First-principles data

According to PBE, HgMgSeTe in No. 25 (on the lattice of HgCdSeTe) has an average nearest-neighbor distance of 2.733 Å and a Mg-site bond length averaged over the 4 nearest neighbours of 2.745 Å.
According to PET-OMat-S (machine-learned potential), PtSiC in No. 216 has a single-crystal elastic constant C11 of 116.2 GPa, a single-crystal elastic constant C12 of 201.0 GPa and a single-crystal elastic constant C44 of -164.8 GPa.
At the MACE-MPA-0 (machine-learned potential) level, MgZnGeO4 in I212121 (-1.2% uniaxial strain along [010]) shows a volume per atom of 12.6 Å³/atom.
According to HSE06@PBE, GaAlAs2 in No. 156 (+1.5% biaxial strain in the (0001) plane, other dimensions held) has a calculated lowest direct band-gap energy E_dir of 1.323 eV.
At the r2SCAN level, orthorhombic SrZrO3 in No. 62 (-2% uniaxial strain along [010]) shows a distance from Sr to its farthest first-shell neighbor of 2.917 Å and an average lateral strain of 0.490 %.
According to r2SCAN, Hg2SSe in P3m1 (remark: without LO-TO splitting) has a highest Γ-point phonon frequency of 240 cm⁻¹.
At the PBE level, CuInS2 in No. 194 shows an E_f of -0.39 eV per atom. In experiments on CuInS2 (I-42d), the formation enthalpy is -221.7 kJ/mol.
According to PET-MAD-S 1.6 (machine-learned potential), HfNb3Si8 in No. 21 has a volume per atom of 14.8 Å³/atom.
At the r2SCAN level, La3Mo2N3O4 in I-4m2 shows an average DOS within approximately ±0.4 eV of the Fermi level of 0.254 states/eV per atom.
According to PBEsol, ZnSiO3 in R32 (+1.5% uniaxial strain along [11-20]) has a unit-cell parameter a of 4.903 Å, a unit cell dimension c of 12.75 Å, a theoretical density of 5.247 g/cm³, an average nearest-neighbor distance of 1.834 Å, a smallest first-neighbour distance of oxygen of 1.775 Å and a distance from O to its farthest first-shell neighbor of 1.955 Å. Measurements on unstrained ZnSiO3 (ilmenite, R-3) find a density of 5.253 g/cm³ (X-ray density, powder X-ray diffraction).
According to PET-OMat-S+D3(BJ) (machine-learned potential), GaAlN2 in No. 6 (+0.75% biaxial strain in the (100) plane) has a volume per atom of 8.9 Å³/atom.
At the BLYP level, cubic perovskite PbSnO3 shows an E_f of -1.25 eV per atom.
According to GLLB-SC, PbZnSSe in P3m1 (at 6 GPa) has an electron band mass of 0.80 mₑ.
According to PET-OMat-S+D3(BJ) (machine-learned potential), Cd5S2Se2Te in No. 160 has an incompressibility of 50 GPa.
At the PBE level, VCrSe2 in No. 12 (+2% biaxial strain in the (001) plane, other dimensions held) shows a net magnetization of 0.00 Bohr magnetons per atom.
According to PBE+U, Ag3Co3CrO8 in R-3m has a maximum spin magnetic moment on a single atom of 2.110 μB.